Calculations on Ta2SnTe4 in Imm2 with SOGGA yield a D(E) averaged from about 0.2 eV below to about 0.2 eV above EF of 0.219 states/eV per atom.

With r2SCAN-L, we obtain for AsAl3N3Sb in Cm a D(E) averaged from about 0.2 eV below to about 0.2 eV above EF of 0.054 states/eV per atom.

With DFT-PBEsol, we obtain for VMo3 in Fm-3m (at 2.5 GPa) an atomic volume of 14.6 Å^3/atom.

Calculations on Cu4ScInAl2S4Se4 in C2 (-1% biaxial strain in the (100) plane) with DFT-PBEsol yield a theoretical lowest direct band-gap energy E_dir of 0.882 eV.

Calculations on MnGe in Pm-3m with HSE12s yield a magnetization M of 2.17 μ_B/atom. In experiments on MnGe (cubic B20 (FeSi type), P213), the saturation moment per atom is 1 μB (ceramic, high-field magnetisation).

With DFT-PBEsol, we obtain for tetragonal perovskite BaTiO3 a lattice parameter along the a axis of 3.959 angstrom, a lattice constant c of 4.037 angstrom, a theoretical density of 6.119 g/cm³, a mean nearest-neighbor separation of 2.089 angstrom and a smallest first-neighbour distance of titanium of 1.850 angstrom. Measurements on it find a = 3.99, c = 4.03 Å (tetragonal perovskite, 298 K, diffraction) and a density of 6 g/cm³ (perovskite, approximate).

With DFT (LDA), we obtain for ordered Hf0.5Zr0.5IrCoIn in P-4m2 a D(E) averaged from about 0.2 eV below to about 0.2 eV above EF of 0.602 states/eV per atom, a DOS spin polarization near EF of 5.32 %, a Hill-averaged shear modulus GH of 57.82 GPa, a Young's modulus (Voigt–Reuss–Hill average) of 158.4 GPa, an elastic stiffness constant C11 of 304.4 GPa and an elastic stiffness constant C12 of 110.5 GPa.

Calculations on Ta4V3W in P4/mmm with DFT (r2SCAN) yield a theoretical Eg of 0.00 eV.

With DFT-PBEsol, we obtain for ordered Li0.5Na0.5TaO3 in Amm2 a lowest optical-branch frequency at the BZ center (negative for an imaginary mode) of -180.2 cm⁻¹, a direction-averaged optical dielectric constant of 4.884 and an isotropically averaged refractive index n(λ → ∞) of 2.210.

Calculations on ZnSb2O6 in C2 (on the lattice of ZnV2O6) with DFT-PBEsol (remark: doubtful: the cells may differ in a second way, such as a distortion that only some of them made, so their differences needn't come from the stated change) yield a 50th-percentile optical transition energy of 5.710 eV.

With DFT-PBEsol, we obtain for Ru2PtPdNi4 in Pmm2 (-1% biaxial strain in the (010) plane) a D(E) averaged from about 0.2 eV below to about 0.2 eV above EF of 1.694 states/eV per atom, a strain-induced change in total energy of 2.452 meV per atom and a mean in-plane normal stress in the tension-positive convention of -3.243 GPa.

Calculations on HfTiNbGe in P4mm with DFT-PBEsol (remark: without LO-TO splitting) yield a top zone-centre optical mode of 252 cm⁻¹.